Simulation summary

The (11-20) face of trigonal GeSi3 (space group #156) (9.6-Å-thick slab passivated with hydrogen) was studied in DFT-LDA, where its calculated direct gap Eg,dir equals 1.592 eV.

Within LAK, monoclinic MgCd2SeTe2 (space group #8) is found to have a calculated direct gap Eg,dir of 1.777 eV.

Within HSE06@PBE, B2NP (space group R3m) is found to have a calculated direct gap Eg,dir of 2.305 eV.

B3 aluminum arsenide was studied in PBE+D3(BJ), where its calculated direct gap Eg,dir equals 2.014 eV. Measurements on AlAs (F-43m) find a smallest direct gap of 3.02 eV (300 K).

CaSO4 (space group F-43m) was studied in HSE06@PBE, where its calculated direct gap Eg,dir equals 6.639 eV.

Within HSE06@PBE, the (1 1 0) face of zincblende zinc(II) selenide (6.0 Å thin film) is found to have a calculated direct gap Eg,dir of 2.946 eV. In the lab, bulk ZnSe (F-43m) shows a band gap of 2.58 eV (298 K, direct).

The (0 1 0) face of orthorhombic sodium bismuth sulfide (space group #43) (5.8 Å thin film) was studied in HSE06@PBE, where its calculated direct gap Eg,dir equals 1.538 eV. Measurements on NaBiS2 (alloy, Fm-3m) find a band gap of 1.4 eV (nanostructure, optical absorption).

The (110) surface of InN (space group F-43m) (12.5 Å film) was studied in r2SCAN meta-GGA, where its calculated direct gap Eg,dir equals 0.479 eV. In experiments on bulk InN (zincblende, F-43m), the band gap is 0.61 eV (direct).

A sheet of Ge2SbBiS5 (space group P3m1) (1 layer) was studied in HSE06@PBE, where its calculated direct gap Eg,dir equals 1.131 eV.

The (001) surface of scheelite-type YVO4 (space group I41/a) (11.1 Å film) was studied in DFT (PBE), where its calculated direct gap Eg,dir equals 2.616 eV. Experiment gives bulk YVO4 (I41/amd) an optical gap of 3.7 eV (powder, 295 K, inflection point of the photoluminescence excitation edge).

Within PBE0@PBE, a freestanding sheet of monoclinic Pb3SnO4 (space group #6) (2-layer) is found to have a calculated direct gap Eg,dir of 3.234 eV.

A freestanding sheet of trigonal SiSSe (space group #156) (3-layer) was studied in HSE06@PBE, where its calculated direct gap Eg,dir equals 1.726 eV.

Within HSE06@PBE, GeSi5 (space group I-4m2) is found to have a calculated direct gap Eg,dir of 1.139 eV.

A freestanding sheet of orthorhombic germanium monoselenide (3-layer) was studied in PBE0@PBE, where its calculated direct gap Eg,dir equals 2.049 eV. Measurements on GeSe (Pnma) find a smallest direct gap of 1.52 eV (nanostructure, 4 layers, diffuse reflectance).

Within DFT-LDA, the (10-10) surface of Mg2ZnO3 (space group P-3m1) (5.1 Å film) is found to have a calculated direct gap Eg,dir of 1.925 eV.

Within HSE06 hybrid DFT, the (010) surface of HfTiO4 (space group Pc) (4.7 Å film) is found to have a calculated direct gap Eg,dir of 5.515 eV.